First-principles data

Q: What does PBE0@PBE give for a 2D form of Ge2TeSe in Pmc21 (number of layers: 2) (remark: doubtful: the cells may differ in a second way, such as a distortion that only some of them made, so their differences needn't come from the stated change)?
A: The calculated minimum direct energy gap is 1.565 eV.

Q: What does GGA-PBEsol give for the (0001) facet of corundum-type gallium sesquioxide (9.0 Å thin film)?
A: The calculated minimum direct energy gap is 2.928 eV.
As measured, bulk Ga2O3 (α (corundum), R-3c) has a smallest direct gap of 5.3 eV.

Task: estimate the LDA result for GeSe2 (germanium(IV) selenide) in I-42d.
Answer: calculated minimum direct energy gap 1.500 eV
Experimentally, GeSe2 (P21/c) has a band gap of 2.5 eV (crystalline).

Q: What does PBE+D3(BJ) give for Zn3SSeTe in Cm?
A: The calculated minimum direct energy gap is 0.971 eV.

Q: What does r²SCAN give for the (10-10) facet of MgTe (magnesium telluride) in P6422 (14.2 Å thin film)?
A: The calculated minimum direct energy gap is 2.169 eV.
As measured, bulk MgTe (F-43m) has a band gap of 3.6 eV.

Task: estimate the HSE06+D3(BJ) result for BaMg2Sb2 in P-3m1.
Answer: calculated minimum direct energy gap 2.103 eV

Q: What does GLLB-SC give for a 2D form of HfS3 (hafnium trisulphide) in P21/m (number of layers: 2)?
A: The calculated minimum direct energy gap is 2.075 eV.
In experiments on HfS3 (monoclinic ZrSe3-type, P21/m), the smallest direct gap is 2.3 eV (nanostructure, UV-vis-NIR absorption).

Task: estimate the GGA-PBE result for the (100) facet of Pb4S2SeTe in C2/m (21.1 Å thin film).
Answer: calculated minimum direct energy gap 0.771 eV

Task: estimate the HSE06@PBE result for the (010) surface of Li2GaAlO4 in C2/m (4.3 Å film).
Answer: calculated minimum direct energy gap 3.680 eV

Task: estimate the HSE06@PBE result for the (110) facet of zinc-blende aluminum monophosphide in F-43m (13.6 Å thin film).
Answer: calculated minimum direct energy gap 2.187 eV
In experiments on bulk AlP (cubic, F-43m), the smallest direct gap is 3.6 eV (4.2 K, at Γ point).

Task: estimate the r²SCAN result for a 2D form of orthorhombic stannous selenide in Pnma (number of layers: 3).
Answer: calculated minimum direct energy gap 1.234 eV
Experiment gives bulk SnSe (Pnma) a smallest direct gap of 1.3 eV.

Task: estimate the GLLB-SC result for a 2D form of α-germanium(II) selenide in Pnma (number of layers: 1).
Answer: calculated minimum direct energy gap 1.846 eV
As measured, GeSe (Pnma) has a smallest direct gap of 1.52 eV (nanostructure, 4 layers, diffuse reflectance).

Task: estimate the HSE06@PBE result for a 2D form of Ge2SSe in Pmc21 (number of layers: 1).
Answer: calculated minimum direct energy gap 2.032 eV
When bulk Ge2SSe (alloy, Pnma) is measured, the smallest direct gap is 1.38 eV (polarised absorption and photoreflectance).

Q: What does HSE06@PBE give for a 2D form of 2H epsilon-gallium monoselenide (number of layers: 2)?
A: The calculated minimum direct energy gap is 2.280 eV.
In experiments on bulk GaSe (ε, P-6m2), the smallest direct gap is 2.03 eV (single crystal, 300 K, from excitonic lineshape fit to absorption edge, E perpendicular to c, optical absorption).

Task: estimate the HSE06@PBE result for a sheet of InGaSe2 in R3m (2 layers).
Answer: calculated minimum direct energy gap 1.732 eV

Q: What does GGA-PBE give for the (001) surface of GaScO3 in C2/m (11.7 Å film)?
A: The calculated minimum direct energy gap is 2.507 eV.

Q: What does GGA-PBEsol give for AlIn3N4 in P3m1?
A: The calculated minimum direct energy gap is 0.219 eV.

Q: What does RPBE give for the (100) facet of rutile germanium(IV) oxide (4.4 Å thin film)?
A: The calculated minimum direct energy gap is 2.997 eV.
When bulk GeO2 (rutile, P42/mnm) is measured, the band gap is 4.68 eV (10 K, optical absorption).

Task: estimate the PBE+D3(BJ) result for the (110) facet of ZnMg3O4 in P4/mmm (6.4 Å thin film).
Answer: calculated minimum direct energy gap 3.031 eV

Q: What does GGA-PBE give for the (11-20) facet of LaLuO3 (lanthanum lutetium oxide) in P3m1 (3.8 Å thin film)?
A: The calculated minimum direct energy gap is 3.063 eV.
Experimentally, LaLuO3 (Pnma) has an optical gap of 5.6 eV (at an unstated temperature, on a single crystal).

Task: estimate the HSE06@PBE result for the (100) surface of In2AlAs3 in I-4m2 (6.3 Å film).
Answer: calculated minimum direct energy gap 1.446 eV

Q: What does PBE+D3 give for Al2GaSbAs2 in I-4m2?
A: The calculated minimum direct energy gap is 0.924 eV.

Q: What does GGA-PBEsol give for the (110) surface of ZnTe in F-43m (6.4 Å film)?
A: The calculated minimum direct energy gap is 1.848 eV.
Experimentally, bulk ZnTe (cubic, F-43m) has a band gap of 2.26 eV (300 K).

Q: What does GGA-PBEsol give for the (11-20) facet of Si2GeSn in P3m1 (8.1 Å film with H-terminated surfaces)?
A: The calculated minimum direct energy gap is 1.559 eV.

Q: What does PBE0@PBE give for Ge4S3Se5 in C2?
A: The calculated minimum direct energy gap is 3.492 eV.

Q: What does HSE06@PBE give for Ga2InP3 in Imm2?
A: The calculated minimum direct energy gap is 2.105 eV.

Task: estimate the PBE0@PBE result for the (11-20) facet of CaBaF4 in R-3m (4.1 Å thin film).
Answer: calculated minimum direct energy gap 8.486 eV

Task: estimate the GGA-PBE result for the (11-20) facet of InGaAsSb in R3m (4.4 Å thin film).
Answer: calculated minimum direct energy gap 1.443 eV

Q: What does GGA-PBEsol give for the (101) facet of t-hafnium(IV) oxide (11.7 Å thin film)?
A: The calculated minimum direct energy gap is 4.391 eV.
When bulk HfO2 (phase not stated) is measured, the smallest direct gap is 5.9 eV.

Q: What does GGA-PBEsol give for the (11-20) facet of TiGeCSi in P3m1 (3.6 Å thin film)?
A: The calculated minimum direct energy gap is 0.239 eV.

Task: estimate the HSE06@PBE result for epsilon-indium(II) selenide.
Answer: calculated minimum direct energy gap 0.930 eV
Experimentally, it has a band gap of 1.31 eV (4 K, near-band-edge photoluminescence peak).

Task: estimate the GGA-PBE result for the (001) facet of B1 muriate of potash (12.5 Å thin film).
Answer: calculated minimum direct energy gap 4.960 eV
Experimentally, bulk KCl (NaCl structure, Fm-3m) has a band gap of 8.5 eV (approximate value).